{"compound": "Cu2HfSb4Sr", "space_group": "P4mm", "method": "PW91", "volume per atom [Å3/atom]": 23.7}
{"compound": "BiSbV6", "space_group": "P-6m2", "method": "PET-MAD-S 1.6 (machine-learned potential)", "volume per atom [Å3/atom]": 15.9}
{"compound": "Ge3Pb2Si", "space_group": "P3m1", "method": "r2SCAN meta-GGA", "volume per atom [Å3/atom]": 27.4}
{"compound": "WC-type TeZr", "method": "SevenNet-l3i5 (machine-learned potential)", "volume per atom [Å3/atom]": 24.4, "measured": "volume 23.68 Å³/atom (diffraction)"}